According to DFT (r2SCAN), the Ti2SiGe(100) surface (Pmn2_1) (film 3.7 angstroms in thickness) has a vacuum work function of 4.38 eV. According to DFT (PBEsol), a neutral Al vacancy (site 2 of 2) in GaAl2BAs4 (Cm) (32-atom cell, from the pure elements) (remark: doubtful) has a ΔEf of 2.46 eV. At the DFT (PBE) level, the neutral gallium vacancy (V_Ga) in GaAl3P2Sb2 (P-4m2) (32-atom supercell, referenced to the pure elements) shows a ΔEf of 1.60 eV. At the rev-vdW-DF2 level, a (100)-oriented surface of yttrium nickel borocarbide (YNi2B2C) (I4/mmm) (film 7.0 angstroms in thickness) shows a density of states within about 0.2 eV of the Fermi energy of 0.482 states/eV per atom. At the DFT (PBE) level, B20 RuGe shows a calculated E_gap (HOMO-LUMO) of 0.134 eV. According to DFT (PBE), MnAs2O6 (P-31m) has a magnetic moment of 0.56 Bohr magnetons per atom. Experiment gives SiO2 (P3121) a volume of 13.03 Å³/atom (diffraction). According to SevenNet-0 (machine-learned potential), α-quartz silica has a cell volume per atom of 13.4 Å^3/atom. According to DFT (PBE), the Ga5P3As2(100) surface (I-4m2) (film 4.0 angstroms in thickness) has an average nearest-neighbor distance of 2.337 Å, a slab thickness between the outermost nuclei of 6.397 Å and a separation of the closest pair of atoms of 2.301 Å. At the MACE-MPA-0 (machine-learned potential) level, Ga3BNP3 (Amm2) shows an elastic Debye temperature θD of 384.2 K. According to MACE-MPA-0 (machine-learned potential), TiMoN (I4_1md) has an elastic stiffness constant C44 of 100.3 GPa, a Poisson's ratio νH in the Hill approximation of 0.325, a vL (polycrystal) of 7.069 km/s, a transverse elastic wave velocity in the polycrystal of 3.598 km/s and an elastic Debye temperature θD of 522.1 K. According to DFT (PBE), a neutral Ti-on-Zr antisite in HfZr2TiO8 (Cmmm) (24-atom cell, from the pure elements) (remark: doubtful: it includes the strain energy of another functional's geometry) has a ΔEf of 1.04 eV. According to DFT (PBE), N substituting for O (site 3 of 3) in Ta2O5 (Pmmn) (10% N) (remark: doubtful: the moment doesn't fit the electron count, so bands are partly filled on this k-mesh) has a total spin magnetic moment of the cell of 0.714 μ_B and a largest single-site spin moment (m_max) of 0.369 μ_B. At the DFT (PBEsol) level, the (100) surface of Ag2PdSn (Pmn21) (9.4 Å film) shows a vacuum work function of 4.63 eV. At the DFT-LDA level, a neutral S vacancy in Be4Se3S (P-43m) (64-atom cell, from the pure elements) (remark: doubtful: it includes the strain energy of another functional's geometry) shows a ΔEf of 5.61 eV. According to DFT (r2SCAN), the IrCoSi4(101) surface (P4/mmm) (film 9.6 angstroms in thickness) (remark: doubtful: the cell's symmetry or starting geometry may have kept it from a lower structure) has a density of states within about 0.2 eV of the Fermi energy of 0.429 states/eV per atom. According to DFT (PBE), TeSe5 (P1) has an average bond length from Se to its 2 closest atoms of 2.455 Å. According to DFT (r2SCAN), cadmium at the aluminum position (Cd_Al) in Cu2GaAlO4 (C2/m) (+2.4% biaxial strain in the (10-10) plane, 1/4 doping) has a total spin magnetic moment of the cell of 1 μ_B and a largest single-site spin moment (m_max) of 0.106 μ_B. According to DFT-LDA, the TiCoNiSi2(100) surface (I-4m2) (film 7.1 angstroms in thickness) has a density of states within about 0.2 eV of the Fermi energy of 0.851 states/eV per atom. According to DFT (PBE), the CoCuAl(11-20) surface (P3m1) (film 4.0 angstroms in thickness) has an average nearest-neighbor distance of 2.423 Å, a slab thickness between the outermost nuclei of 2.932 Å and a separation of the closest pair of atoms of 2.219 Å. According to MS2, a sheet of tantalum disulfide (TaS2) (R-3m) (N = 2 layers) has a density of states within about 0.2 eV of the Fermi energy of 0.467 states/eV per atom. According to DFT (PBE), Li4Mg8Ga3Ag (Pm-3m) has a formation enthalpy of -0.20 eV/atom. At the DFT (r2SCAN) level, CaIn2Si2 (P2) shows a density of states within about 0.4 eV of the Fermi energy of 0.176 states/eV per atom. As measured, bulk FeAs2 (marcasite/loellingite type, Pnnm) has a band gap of 0.2 eV (300 to 550 K, thermal gap, from slope Eg/2kT, resistivity vs temperature). At the WC level, the loellingite iron diarsenide(010) surface (film 18.0 angstroms in thickness) (remark: doubtful) shows a calculated electronic band gap of 0.00 eV. At the rVV10 level, a neutral S vacancy (site 3 of 6) in SnPS3 (Pc) (40-atom cell) shows a mean outward NN displacement Δr around the defect of -0.228 Å and a max. displacement of host atoms of 0.243 Å. According to DFT (PBEsol), the PbSi2Ge3(010) surface (Imm2) (film 12.2 angstroms in thickness) has a density of states within about 0.2 eV of the Fermi energy of 0.204 states/eV per atom. At the DFT (PBE) level, nickel trialuminide (NiAl3) (Cmmm) shows a density of states within about 0.4 eV of the Fermi energy of 0.429 states/eV per atom. According to RPBE, the Sr2HfSnO6(100) surface (I4/m) (film 5.6 angstroms in thickness) has an ionization energy of 4.84 eV. At the r2SCAN+rVV10 level, the AgCuAl(100) surface (Imm2) (film 7.6 angstroms in thickness) shows a vacuum work function of 4.23 eV. At the DFT (r2SCAN) level, SiGe5N8 (R-3m) shows a reciprocal of the direction-averaged inverse hole effective mass of 0.768 m0 and an E_mix (ref. Si3N4 and Ge3N4, both Fd-3m) of 5.793 meV/atom. According to PET-OMat-S (machine-learned potential), Si6GeC3Sn2 (Cm) has an elastic Debye temperature θD of 430.7 K. At the DFT (PBE) level, AlGaN2 (Cm) shows an average bond length from Al to its 4 closest atoms of 1.912 Å. According to TPSS, gallium at the platinum position (Ga_Pt) (site 5 of 5) in Pt10In2AsP (Pmmm) (with 5% gallium) has a density of states within about 0.4 eV of the Fermi energy of 0.313 states/eV per atom.